[PBE] Mg2AsI in R3m, neutral V_As, calculated in a cell of 28 atoms (remark: doubtful: the moment doesn't fit the electron count, so bands are partly filled on this k-mesh): net spin moment of the cell = 0.750 μB, largest spin moment on one atom = 0.019 μB
[HSE06@PBE] In4Se3S in P3m1: calculated widest gap near the Fermi level = 1.080 eV, calculated gap between filled and empty levels = 1.080 eV
[PBEsol] Al4P2AsSb in Cm (remark: doubtful): mean electron effective mass = 0.33 electron masses
[SevenNet-0+D3(BJ) (machine-learned potential)] GeSiO4 in Pmn21, (100) surface, 8.4 Å film: surface energy = 2.32 J/m²
[PBEsol] Al4N3P in P3m1, (11-20) surface, film thickness 8.2 Å: mean distance to the nearest neighbour = 1.908 Å, distance between the film's outermost nuclei = 8.113 Å, shortest distance between two atoms = 1.775 Å
[PBE0@PBE] ordered Al1.5Ga0.5O3 in R3, neutral V_O (site 1 of 2), calculated in a cell of 40 atoms: calculated widest gap near the Fermi level = 4.795 eV, calculated gap between filled and empty levels = 4.795 eV [experimental value: Al1.5Ga0.5O3 (alloy, R-3c): band gap 7.88 eV (film, XPS energy-loss onset)]
[non-SCC DFTB+LJ (tight binding)] 3R-molybdenum disulfide in R3m, free-standing 2D crystal, 3-layer-thick film: mean electron effective mass = 0.57 electron masses
[PBE+D3(BJ)] clinopyroxene magnesium metagermanate: calculated smallest direct gap = 2.579 eV [experimental value: MgGeO3 (Pbca): optical gap 5.68 eV (polycrystal, 295 K, diffuse reflectance)]
[RPBE] VCr2O6 in P42/mnm, (001) surface, 17.1 Å film: work function = 4.24 eV
[r2SCAN] ordered Ba0.5Sr0.5Si2 in C2221: volume = 24.4 Å³ per atom
[PBE] δ-Al3Ni2, (0001) surface, film thickness 19.6 Å: calculated band gap = 0.00 eV
[PBEsol] Ti3NbC2 in Imm2, neutral V_Ti (site 1 of 3), 24-atom supercell, referenced to the pure elements: formation energy = 4.50 eV
[WC] RhPd, thin film exposing the (110) face, around 8 Å thick, {100} surface in the parent cubic setting, substitutional Pt on the outermost Pd sites: density of states within about 0.2 eV of the Fermi level = 1.958 states/eV per atom
[PBEsol] lithium indium oxide in R-3m, (11-20) surface, film thickness 4.8 Å: electron affinity = 3.94 eV
[r2SCAN+D3(BJ)] HfTiZr2O8 in I-42m, V substituting for Hf, 1 in 5: net spin moment of the cell = 1 μB, largest spin moment on one atom = 0.927 μB
[PBE] PtAsCu6 in Fm-3m, Cd_Pt, substitution level 1/4: density of states within about 0.4 eV of the Fermi level = 0.377 states/eV per atom
[PBEsol] HfFe6Ge6 in P6/mmm, (10-11) surface, film thickness 7.5 Å (remark: not the ground state): density of states within about 0.2 eV of the Fermi level = 0.921 states/eV per atom, spin polarisation near the Fermi level = -19.60 %, largest spin moment on one atom = 1.922 μB
[PBEsol] nickel monosilicide in Pmmn, (0 0 1) surface, film thickness 18.7 Å: density of states within about 0.2 eV of the Fermi level = 0.356 states/eV per atom
[r2SCAN] SnSi3 in R3m, (11-20) surface, 6.1 Å film, hydrogen-capped: ionization potential = 4.99 eV
[PBE] LiCu2Cd in P63/mmc, (10-10) surface, 7.3 Å film (remark: doubtful: it includes the strain energy of another functional's geometry): surface energy = 1.10 J/m²
[SevenNet-0 (machine-learned potential)] In3GaPAs3 in Pm, neutral Ga_As (site 3 of 3), 32-atom supercell, referenced to the pure elements: formation energy = 1.09 eV
[r2SCAN] La4HfTi3O14 in R-3m (remark: doubtful: it includes the strain energy of another functional's geometry): energy of mixing from La2Hf2O7 and La2Ti2O7 in the Fd-3m structure = 2.112 meV/atom
[PBE] 2H-tin disulfide in P-3m1, free-standing 2D crystal, 2-layer-thick film: calculated band gap = 1.52 eV [experimental value: SnS2 (P-3m1): band gap 2.27 eV (monolayer)]
[PBEsol] cesium aluminum molybdate in P-3m1, neutral V_Mo, 36-atom supercell, referenced to the pure elements: formation energy = 16.74 eV